Simulation summary

| crystal | space group | case | functional | remark | result | measured |
|---|---|---|---|---|---|---|
| rhombohedral Hf2N4Sc3 | R-3m | [0001] axis strained uniaxially by -0.5% | r2SCAN+D3(BJ)-ATM | - | N(E) within ~0.2 eV of EF 0.315 states/eV per atom; strain energy Es 0.296 meV per atom; uniaxial stress (+ tensile, − compressive) -1.561 GPa | - |
| tetragonal AgAl3Fe2 | P4/mmm | - | optPBE-vdW | - | volume 13.5 A^3/atom | - |
| monoclinic Co2Ti5 | C2/c | at a pressure of 5 GPa | HSEsol | doubtful: the cell's symmetry or starting geometry may have kept it from a lower structure | volume 14.2 A^3/atom | - |
| tetragonal CTe2 (carbon ditelluride) | P42/mnm | at a pressure of 3 GPa | rVV10 | - | volume 28.9 A^3/atom | - |
| trigonal Al6AsN5 | P31m | - | SevenNet-l3i5 (machine-learned potential) | - | E_form -1.08 eV/atom | - |
| HfNi4Zn | F-43m | - | PET-OMat-S (machine-learned potential) | - | volume 12.7 A^3/atom | - |
| monoclinic C26H16O2 | P21/c | at a pressure of 0.5 GPa | r2SCAN+D4 | doubtful: the cell isn't fully relaxed | volume 9.2 A^3/atom | C26H16O2 (P21/c) at ambient pressure: volume = 10.26 Å³/atom (296 K, diffraction) |
| LaCr4Se8 | R-3m | spins alternating (10-10) planes | DFT (PBEsol) | - | magnetization M 0.00 Bohr magnetons per atom | - |